Calculated properties

Formula & Space group & System & measured & Method & Remark & Result \\
\hline
tetragonal Mg$_2$B$_{24}$C & P-4n2 & conduction-band electrons & - & HSE06 + spin-orbit coupling & - & maximum S²σ/τ at 300 K 6.3 ×10¹⁰ W/(m K² s); maximum S²σ/τ at 600 K 21 ×10¹⁰ W/(m K² s); maximum S²σ/τ at 900 K 41 ×10¹⁰ W/(m K² s) \\
Gd2Mo3O12 & Pba2 & - & - & DFT (r2SCAN) & - & root mean square displacement (RMSD) of Gd along the crystallographic a axis at 298 K 0.084 Å; RMS atomic displacement (Gd, b axis, 298 K) 0.085 Å; root-mean-square displacement of gadolinium along the c axis at 298 K 0.085 Å; root mean square displacement (RMSD) of Mo along the crystallographic a axis at 298 K 0.086 Å; RMS atomic displacement (Mo, b axis, 298 K) 0.086 Å; root-mean-square displacement of molybdenum along the c axis at 298 K 0.084 Å \\
ZnInAlTe4 & I-4 & - & - & r²SCAN and r²SCAN+rVV10 & - & total (electronic + ionic) dielectric constant 10.7 \\
orthorhombic GaAg$_2$SbS$_4$ & Pmn2$_1$ & - & - & DFT (r2SCAN) & - & Ag root mean square displacement (1D RMSD) at 298 K 0.172 Å; Ga root mean square displacement (1D RMSD) at 298 K 0.114 Å; Sb root mean square displacement (1D RMSD) at 298 K 0.125 Å; S root mean square displacement (1D RMSD) at 298 K 0.124 Å \\
pyrochlore dysprosium stannate & - & - & formation enthalpy = -3072 kJ/mol, or -2.894 eV/atom (drop solution calorimetry with the oxides' enthalpies) & DFT (r2SCAN) & 4f levels left out & hull distance 0.0 meV atom⁻¹; theoretical density 8.00 g/cm³; formation enthalpy with spin-orbit coupling -2.858 eV/atom \\
tetragonal strontium silver oxide (SrAg$_2$O$_2$) & I4$_1$/amd & - & - & DFT (r2SCAN) & - & high-frequency dielectric constant ε$_∞$ 5.49; ionic permittivity 20.4; refractive index n 2.34; linear birefringence 0.077; reflectivity below the band gap 0.161; electronic polarisability 11.9 Å³ per formula unit \\
rhombohedral yttrium bismuth oxide (YBiO$_3$) & R3c & - & - & DFT (r2SCAN) & - & average linear thermal expansion coefficient at 300 K 2.1 10⁻⁶/K; average linear thermal expansion coefficient between 300 and 1000 K 1.6 10⁻⁶/K; direction-averaged linear thermal expansivity at 300 K from a full quasi-harmonic calculation 2.2 10⁻⁶/K; mode-averaged Grüneisen parameter ⟨γ⟩ at T = 300 K 0.14; isochoric temperature derivative of pressure at 300 K 0.30 MPa/K; zero-point lattice expansion ΔV/V -0.19 % of volume \\
Sr3Co2O5Cl2 & Imm2 & - & - & r²SCAN+U & - & Sr root mean square displacement (1D RMSD) at 0 K 0.042 Å; Co root mean square displacement (1D RMSD) at 0 K 0.040 Å; O root mean square displacement (1D RMSD) at 0 K 0.061 Å; Cl root mean square displacement (1D RMSD) at 0 K 0.056 Å \\
triclinic sodium cobalt oxide (Na$_4$CoO$_4$) & P-1 & - & - & r²SCAN+U and HSE06 & - & high-frequency dielectric constant ε$_∞$ 3.04; ionic permittivity 3.80; refractive index n 1.74; linear birefringence 0.033; reflectivity below the band gap 0.073; electronic polarisability 11.7 Å³ per formula unit \\
Ca3Al2N4 & C2/c & - & - & DFT (r2SCAN) & without LO-TO splitting & highest-frequency Γ mode without LO–TO splitting 761 cm⁻¹ \\
MgO (magnesia) & - & free holes & - & HSE06 + spin-orbit coupling & - & thermoelectric power (TEP) at 300 K with doping of 1e+18 per cubic centimetre 688 μV K⁻¹; thermoelectric power (TEP) at 300 K with doping of 1e+19 per cubic centimetre 490 μV K⁻¹; thermoelectric power (TEP) at 300 K with doping of 1e+20 per cubic centimetre 297 μV K⁻¹; thermoelectric power (TEP) at 300 K with doping of 1e+21 per cubic centimetre 129 μV K⁻¹ \\
monoclinic SrTiO$_3$ (STO) & P2$_1$/m & at 300 K & - & DFT (r2SCAN) & - & cubic anharmonic force as a percentage of the harmonic force at classical thermal displacements 15; percentage contribution of four-phonon processes to the scattering of heat-carrying phonons 15; percentage of κ$_{lat}$ carried by phonon coherences 5 \\
Be3Mn4Ge3O12S & P-43n & - & - & r²SCAN+U and HSE06 & signs depend on the cell's orientation & piezoelectric strain constant d14 2.3 pC/N \\
half-Heusler LuNiSb & F-43m & holes & - & HSE06 + spin-orbit coupling & - & thermoelectric power (TEP) at 300 K with doping of 1e+18 per cubic centimetre 396 μV K⁻¹; thermoelectric power (TEP) at 300 K with doping of 1e+19 per cubic centimetre 214 μV K⁻¹; thermoelectric power (TEP) at 300 K with doping of 1e+20 per cubic centimetre 83 μV K⁻¹ \\
orthorhombic silver scandium tin sulfide (AgScSnS$_4$) & Imma & free holes & - & HSE06 + spin-orbit coupling & - & thermoelectric power (TEP) at 600 K with doping of 1e+18 per cubic centimetre 664 μV K⁻¹; thermoelectric power (TEP) at 600 K with doping of 1e+19 per cubic centimetre 467 μV K⁻¹; thermoelectric power (TEP) at 600 K with doping of 1e+20 per cubic centimetre 276 μV K⁻¹; thermoelectric power (TEP) at 600 K with doping of 1e+21 per cubic centimetre 120 μV K⁻¹ \\
AgSO3F & P21 & - & - & DFT (r2SCAN) & - & wavenumber of the most intense infrared band 1219 cm⁻¹; IR intensity of the most intense mode 823 km/mol; sum of IR intensities 2546 km/mol; ω$_{LO}$,max 1328 cm⁻¹ \\